| crystal | symmetry | method | remark | magnetization M [Bohr magnetons per atom] | measured |
|---|---|---|---|---|---|
| triclinic CuWO4 | - | PBE | in its own antiferromagnetic order | 0.0 | - |
| MnAl2O4 spinel | - | PBE+D3 | D3 may have made this false; in its own antiferromagnetic order | 0.0 | - |
| LiGdF4 | I41/a | BEEF-vdW | in its own antiferromagnetic order | 0.0 | - |
| NaVSi2O6 | C2/c | optB86b-vdW | - | 0.2 | - |
| VCo3 | P63/mmc, hexagonal | optB88-vdW | - | 0.0 | - |
| GdPt2 | Fd-3m, cubic | BEEF-vdW | in its own antiferromagnetic order | 0.0 | net moment = 2.33 μB/atom (roughly, by magnetic measurements) |
| rhodochrosite (MnCO3) | - | LAK | in its own antiferromagnetic order | 0.0 | - |
| CuHg(SeO3)2 | P21/c, monoclinic | r2SCAN0 | in its own antiferromagnetic order | 0.0 | - |